r2SCAN+rVV10 predicts that the (20-1) surface plane of AgCuTiTe3 (space group C2/m, no. 12) (Te-terminated, with Te and TiTe beneath, from the bulk band edges) has an ionization energy of 4.9 eV. HSE06 predicts that the (20-3) surface of BiSe2 (space group C2/m) (ending in Se over Se and Se, from the bulk band edges) has an ionization energy of 6.0 eV. HSE06 predicts that the (100) surface of Gd(NO3)(OH)2 (space group P21) (ending in 2 O over H, from the bulk band edges) has an ionization energy of 8.6 eV. r2SCAN+U gives the (001) surface plane of K2MnV2O7 (space group P-421m, no. 113) (terminated by 2 K, with 2 O beneath, from the bulk band edges) an ionization energy of 3.5 eV. r2SCAN predicts that the (110) surface plane of Cs2Al2As2O7 (space group Imm2, no. 44) (terminated by a half-occupied layer of CsO2, with As beneath, from the bulk band edges) has an ionization energy of 6.0 eV. HSE06 predicts that the (112) surface plane of tin(IV) fluoride (space group I41/amd, no. 141) (F-terminated, with F and Sn beneath, from the bulk band edges) has an ionization energy of 12.1 eV. r2SCAN+rVV10 gives the (1-10) surface plane of Ag2AsPSe4 (space group P1, no. 1) (Se-terminated, with As, Se and Ag beneath, from the bulk band edges) an ionization energy of 5.6 eV. HSE06 predicts that the (100) surface of C7H5LaO7S (space group P-1) (ending in H (out of 4 H) over H, O, O, O, C, 3 H (out of 4 H) and LaO, from the bulk band edges) has an ionization energy of 6.8 eV. r2SCAN gives the (100) surface plane of CdZnO2 (space group Pna21, no. 33) (CdZnO-terminated, with O beneath, from the bulk band edges) an ionization energy of 5.8 eV. r2SCAN predicts that the (001) surface plane of yttrium metaphosphate (space group P21/m, no. 11) (YO-terminated, with O and 2 O beneath, from the bulk band edges) has an ionization energy of 7.3 eV. r2SCAN predicts that the (0001) surface plane of BiHfSbO6 (space group P-31c, no. 163) (terminated by a half-occupied layer of Bi, with 3 O beneath, from the bulk band edges) has an ionization energy of 5.4 eV. r2SCAN+rVV10 predicts that the (01-1) surface plane of C10H18Cu2N4O10 (space group P-1, no. 2) (H-terminated, with H, a half-occupied layer of H and N beneath, from the bulk band edges) has an ionization energy of 5.0 eV. r2SCAN+U predicts that the (01-1) surface plane of Zn3V4(PO4)6 (space group P-1, no. 2) (O-terminated, with Zn, O, 2 O, P, VO2, PO, 2 O, V, PO2, ZnO and O beneath, from the bulk band edges) has an ionization energy of 7.2 eV. r2SCAN+rVV10 gives the (100) surface plane of antimony selenide (space group Fdd2, no. 43) (Sb-terminated, with Se beneath, from the bulk band edges) an ionization energy of 4.4 eV. When Sb2Se3 (orthorhombic, Pbnm setting, Pnma) is measured, the ionisation energy is 5.13 eV ((100) face, XPS valence band edge and secondary electron cut-off). HSE06 gives the (001) surface plane of KNaEuNbO5 (space group P4/nmm, no. 129) (terminated by a half-occupied layer of K, with O beneath, from the bulk band edges) an ionization energy of 5.3 eV. r2SCAN predicts that the (100) surface of CdZnS2 (space group P-4m2) (ending in CdS over ZnS, from the bulk band edges) has an ionization energy of 6.1 eV. r2SCAN+U predicts that the (111) surface plane of Y2FeCrO6 (space group P21/c, no. 14) (O-terminated, with 3 O beneath, from the bulk band edges) has an ionization energy of 5.8 eV. HSE06 predicts that the (100) surface plane of elpasolite Cs2NaBiF6 (Cs2F2-terminated, with NaBiF4 beneath, from the bulk band edges) has an ionization energy of 6.2 eV. HSE06 gives the (001) surface plane of CuTe2I (space group P21/c, no. 14) (I-terminated, with 2 Te beneath, from the bulk band edges) an ionization energy of 5.8 eV. HSE06 gives the (110) surface plane of CsNbN2 (space group Fd-3m, no. 227) (terminated by a half-occupied layer of N, with CsNbN beneath, from the bulk band edges) an ionization energy of 3.1 eV. r2SCAN+U gives the (10-1) surface plane of AgCrF4 (space group P21/c, no. 14) (F-terminated, with F and AgCr beneath, from the bulk band edges) an ionization energy of 6.5 eV. HSE06 predicts that the (001) surface plane of Ni2Si(P2O7)2 (space group C2/c, no. 15) (O-terminated, with O and P beneath, from the bulk band edges) has an ionization energy of 10.4 eV. r2SCAN gives the (100) surface plane of rutile magnesium fluoride (space group P42/mnm, no. 136) (F-terminated, with Mg beneath, from the bulk band edges) an ionization energy of 10.4 eV. r2SCAN+rVV10 predicts that the (001) surface of MgHg2CdS4 (space group I-42m) (ending in half a plane of Hg over 2 S, from the bulk band edges) has an ionization energy of 6.0 eV. r2SCAN+U gives the (20-1) surface plane of Ca2CrVO7 (space group Cm, no. 8) (terminated by 2 O, with O beneath, from the bulk band edges) an ionization energy of 5.5 eV. r2SCAN+rVV10 gives the (001) surface plane of C14H6K2O18Tb2 (space group P-1, no. 2) (O-terminated, with O and C beneath, from the bulk band edges) (remark: 4f levels left out) an ionization energy of 7.3 eV. HSE06 gives the (101) surface plane of β-K2SO4-type barium orthosilicate (terminated by 2 O, with Ba beneath, from the bulk band edges) an ionization energy of 5.8 eV. r2SCAN+rVV10 gives the (-111) surface plane of PtB2S4O16 (space group P-1, no. 2) (terminated by O (out of BO), with O, B (out of BO) and 4 O beneath, from the bulk band edges) an ionization energy of 7.5 eV. HSE06 gives the (11-1) surface of LaBiO4 (space group C2/c) (ending in O over Bi, from the bulk band edges) an ionization energy of 8.1 eV. HSE06 predicts that the (001) surface plane of Hf2NiRuSb2 (space group I-42d, no. 122) (terminated by Ni (out of NiRu), with Hf2Sb2 beneath, from the bulk band edges) has an ionization energy of 4.2 eV. HSE06 gives the (001) surface plane of CuNbO3F (space group P-1, no. 2) (O-terminated, with F beneath, from the bulk band edges) an ionization energy of 9.4 eV. r2SCAN+U predicts that the (010) surface of CaMnSi2O6 (space group C2/c) (ending in 2 O over Ca, from the bulk band edges) has an ionization energy of 5.7 eV.